HfTaNi6 in P-6m2, No. 187, (11-20)-plane biaxial strain: +2%, cell clamped out of plane by PW91 -> calculated band gap 0.00 eV
TaC in P6_3mc, No. 186, initially P63mc, polymorph 2 by RPBE -> calculated band gap 0.00 eV
Ti2Si3C5 in P3m1 by HSE03 -> calculated band gap 1.55 eV
BaSrZr2O6 in P4/mmm, No. 123, under +4.5% shear between [100] and [001] by GGA-PBEsol -> mean distance to the nearest neighbour 2.232 Å, shortest distance from Sr to its first shell of neighbours 2.800 Å, longest distance from Sr to its first shell of neighbours 3.001 Å
NaInF4 in R-3m by GGA-PBE (remark: doubtful) -> lowest optical phonon at the zone centre (negative if imaginary) 125.6 cm⁻¹
Si2GeSn in Pmm2, +4.5% shear strain between [100] and [001] by GFN1-xTB (tight binding) -> lowest optical phonon at the zone centre (negative if imaginary) 57.97 cm⁻¹
ordered Ta0.5Nb0.5P in Pmm2, No. 25 by MACE-MPA-0 (machine-learned potential) -> volume 15.5 Å³/atom
wurtzite ZnTe in P63mc by SevenNet-0 (machine-learned potential) -> volume 29.6 Å³/atom; vs lab value: volume 27.59 Å³/atom (diffraction)
nisbite (NiSb2), ε_biax = +1.6% in the (010) plane by LDA -> density of states within about 0.2 eV of the Fermi level 0.428 states/eV per atom
Al4Te2SeS in P3m1, No. 156 by r²SCAN+D3(BJ)-ATM+SOC -> mean electron mass 0.64 m_e
CrNbS2O10 in P4, No. 75, +3% strain applied along the [100] axis by GGA-PBEsol -> lattice constant c 3.807 Å, density 3.775 g/cm³, mean distance to the nearest neighbour 1.581 Å, shortest distance from Nb to its first shell of neighbours 1.895 Å, longest distance from Nb to its first shell of neighbours 2.082 Å, mean transverse strain -0.292 %
Ta3Ge in Pm-3n, No. 223, cell parameters taken from V3Ge by GGA-PBE -> density of states within about 0.2 eV of the Fermi level 0.910 states/eV per atom
Ti2NbVSe8 in Pmmm, No. 47 by GGA-PBE (remark: doubtful: it includes the strain energy of another functional's geometry) -> energy of formation -0.77 eV/atom
CdSiCl6, isolated sheet by MACE-MPA-0 (machine-learned potential) -> mean in-plane Young's modulus of the sheet 17.36 N/m
Cu2CoO3 in P2_1/m, No. 11 by PBE+U -> volume 10.6 Å³/atom; vs lab value: Cu2CoO3 (Pmmn): volume 9.98 Å³/atom (diffraction)
4H-ZnS in P63mc, -2.25% biaxial strain in the (0001) plane, other dimensions held by PET-OMat-S (machine-learned potential) -> lowest optical phonon at the zone centre (negative if imaginary) 56.17 cm⁻¹
CoNi6Cu in P4/mmm, No. 123 by MACE-MPA-0 (machine-learned potential) -> bulk modulus 197 GPa
ZnSiO3 in C2/m, No. 12, -1.5% strain applied along the [010] axis by PET-OMat-S (machine-learned potential) -> energy relative to the unstrained cell 2.130 meV/atom, uniaxial stress, positive in tension -4.649 GPa
LaV5O12 in R-3m, No. 166 by r²SCAN -> net moment 0.22 μB/atom
Co2NiCu in R3m, No. 160 by GGA-PBEsol -> lattice constant a 2.459 Å, lattice constant c 24.25 Å, density 9.415 g/cm³, mean distance to the nearest neighbour 2.427 Å, shortest distance from Ni to its first shell of neighbours 2.452 Å, longest distance from Ni to its first shell of neighbours 2.502 Å
VIrSi2 in Pmc21 by MACE-MPA-0 (machine-learned potential) (remark: without LO-TO splitting) -> top optical phonon 414 cm-1
α-Ta2C in P-3m1, -0.5% biaxial strain in the (0001) plane by revPBE -> volume 14.0 Å³/atom; vs lab value: unstrained Ta2C (P-3m1): volume 13.77 Å³/atom (293 K, diffraction)
Ge2Bi2Te5 in Cm, No. 8 by PET-OMat-S (machine-learned potential) (remark: without LO-TO splitting) -> top optical phonon 167 cm-1
Lu3ZrTe4 in Pm-3m, No. 221 by PET-OMAD-S (machine-learned potential) -> lowest optical phonon at the zone centre (negative if imaginary) -95.13 cm⁻¹
Cs2CdPbCl6 in Fm-3m, No. 225 by HSE -> calculated band gap 3.49 eV
Sb2Ge3O9, isolated sheet, in-plane uniaxial ε = +0.5%, ⊥ shortest lattice translation by r²SCAN -> energy relative to the unstrained cell 0.037 meV/atom, uniaxial stress, positive in tension 0.130 N/m
Ga2Al2GeO8 in Cm, No. 8 by HSE06@PBE -> calculated band gap 4.86 eV
Zn2SnGeO6 in R3, +1.6% biaxial strain in the (10-10) plane by SevenNet-0 (machine-learned potential) -> volume 11.0 Å³/atom
Ti3Sn in Pm-3m, No. 221, +0.75% strain applied along the [001] axis by SCAN -> density of states within about 0.2 eV of the Fermi level 1.204 states/eV per atom, mean Fermi velocity 1.932 10⁵ m/s
TiSi2 in Immm by PET-OMat-S (machine-learned potential) -> energy of formation -0.39 eV/atom; vs lab value: TiSi2 (Fddd): formation enthalpy -160 kJ/mol, or -0.554 eV/atom (mass spectrometry)
BeGeS3 in R3m by PBE+D3(BJ) -> calculated band gap 0.70 eV
CuInSe2, isolated sheet, cell parameters taken from CuInTe2 by GGA-PBE -> electron affinity 4.66 eV